Simulation summary

compound & space group & system & theory & remark & result & lab value \\
\hline
InAuTe$_{4}$ & C2/m & - & PET-OMat-S (machine-learned potential) & without LO-TO splitting & highest zone-center phonon 172 cm-1 & - \\
GeBi$_{2}$Te$_{4}$ & R3m & - & HSE12+SOC & doubtful: the gap is so narrow that the bands may be crossed or inverted & computed smallest direct gap 0.117 eV & GeBi2Te4 (alloy, R-3m): band gap = 0.18 eV (10 K, photon-energy-dependent ARPES) \\
Zn$_{3}$Se$_{2}$O & Cmc2$_{1}$ & - & DFT (LDA) & doubtful: it includes the strain energy of another functional's geometry & formation energy -0.94 eV/atom & - \\
Ta4Cr & R-3m & - & vdW-DF3-opt1 & - & volume 16.5 Å³/atom & - \\
TiPdAg2 & Pmmn & - & EAM (force field) & without LO-TO splitting & highest zone-center phonon 226 cm-1 & - \\
CoSi & Pnma & - & DFT (r2SCAN) & - & density of states within about 0.2 eV of the Fermi level 0.485 states/eV per atom & - \\
ordered ZnSn$_{0.75}$Ge$_{0.25}$N$_{2}$ & P1 & at 15 GPa & hybrid DFT (HSE06) & without LO-TO splitting & highest zone-center phonon 798 cm-1 & - \\
Pd$_{4}$ScLi$_{3}$ & Im-3m & - & DFT-PBEsol & - & density of states within about 0.4 eV of the Fermi level 0.266 states/eV per atom; shear modulus (Hill average) 41.85 GPa; Young's modulus (Hill average) 109.7 GPa; highest zone-centre vibration of the computed cell 432.0 cm⁻¹; energy of mixing from ScPd and LiPd in the Pm-3m structure -62.23 meV/atom; Poisson's ratio (Hill average) 0.311 & - \\
BiSrCaAsO$_{6}$ & R3 & - & DFT-PBEsol & without LO-TO splitting & highest zone-center phonon 662 cm-1 & - \\
Mg2ZnO3 & I4/mmm & at 4 GPa & DFT-PBEsol & - & volume 9.3 Å³/atom & - \\
Sb$_{3}$GaS$_{4}$Te$_{2}$ & Cm & - & r2SCAN+D3(BJ) & - & formation energy -0.33 eV/atom & - \\
Sn$_{2}$AgAuPd & P3m1 & - & DFT-PBEsol & without LO-TO splitting & highest zone-center phonon 177 cm-1 & - \\